First-principles data

According to r²SCAN, CoCrCl6 [R-3] has a calculated E_gap of 0.00 eV.
According to GGA-PBEsol, trigonal Co2In3 [P-3m1] has an a-axis length of 4.331 angstrom, a c-axis length of 5.265 angstrom, a ρ of 8.974 g/cc and a mean nearest-neighbour distance of 2.591 angstrom.
At the HISS level, tetragonal UAsTe [P4/nmm] (under biaxial strain of +3% in the (001) plane) (remark: doubtful: the run may have ended in a false, metastable or unconverged electronic or spin state) shows a net magnetic moment μ of 0.74 μB/atom. In the lab, unstrained UAsTe (I4/mmm) shows a saturation moment per atom of 0.43 μB (magnetization).
According to HSE06+D3, orthorhombic CSe [Pnma] has a calculated E_gap of 4.19 eV.
At the PET-OMAD-S+D3(BJ) (machine-learned potential) level, tetragonal ZnLuAlS4 [I-4] shows a V/N of 20.0 Å³/atom.
At the GGA-PBEsol level, NbGe2 [Pnma] shows a V/N of 16.7 Å³/atom.
According to r²SCAN+rVV10, rhombohedral COS [R3m] (at 4.5 GPa) has a m_h* (harmonic average over directions) of 2.464 mₑ.
According to HSE, orthorhombic In3Ga2P2As3 [Imm2] (under biaxial strain of -3.6% in the (010) plane) has a calculated minimum direct band gap of 1.010 eV, an E_strained − E_unstrained of 30.27 meV per atom and an average in-plane normal stress (+ tensile, − compressive) of -5.327 GPa.
At the GLLB-SC level, tetragonal NaNbWO6 [P-42_1m] (under biaxial strain of -1% in the (001) plane) shows a m_h* (harmonic average over directions) of 4.085 mₑ.
At the MACE-MPA-0 (machine-learned potential) level, orthorhombic Ir3Rh3Al2 [Pmmm] shows a V/N of 14.3 Å³/atom.
At the HSE level, orthorhombic NiCuAl [Imma] (remark: doubtful: it includes the strain energy of another functional's geometry) shows an enthalpy of formation of -0.09 eV atom⁻¹.
At the r²SCANh level, monoclinic SnIBr2 [C2/m] (under biaxial strain of -3% in the (001) plane, other dimensions fixed) shows a calculated E_gap of 2.90 eV.